cubic Cu3AsSe4 in P-43m, #215, at 0.5 GPa by HSE06 (remark: without LO-TO splitting) => top zone-centre optical mode 251 cm^-1
tetragonal LiBiTi2O6 (lithium bismuth titanium oxide) in P4mm, #99 by r²SCAN+D3(BJ)-ATM (remark: without LO-TO splitting) => top zone-centre optical mode 812 cm^-1
orthorhombic LuScTe2BrCl in Pmm2, #25, +1.5% biaxial strain in the (001) plane by HSE06+D3 (remark: without LO-TO splitting) => top zone-centre optical mode 272 cm^-1
monoclinic AsS2 in C2/m, #12, on the lattice of SbS2 by r²SCAN+D3(BJ) (remark: without LO-TO splitting) => top zone-centre optical mode 486 cm^-1
cubic Tl2SCl6 in Fm-3m, #225 by PET-OMAD-S (machine-learned potential) (remark: without LO-TO splitting) => top zone-centre optical mode 341 cm^-1
trigonal InGa3N4 (indium gallium nitride) in P3m1, #156 by r²SCAN (remark: without LO-TO splitting) => top zone-centre optical mode 726 cm^-1
Y2MnFe3Al4C2 in Fmmm by MACE-MPA-0 (machine-learned potential) (remark: without LO-TO splitting) => top zone-centre optical mode 591 cm^-1
cubic zirconia in Fm-3m, #225 by GAM (remark: without LO-TO splitting) => top zone-centre optical mode 540 cm^-1 [experiment: ZrO2 (monoclinic, P21/c): highest zone-centre phonon 753 cm⁻¹ (powder, Raman spectroscopy)]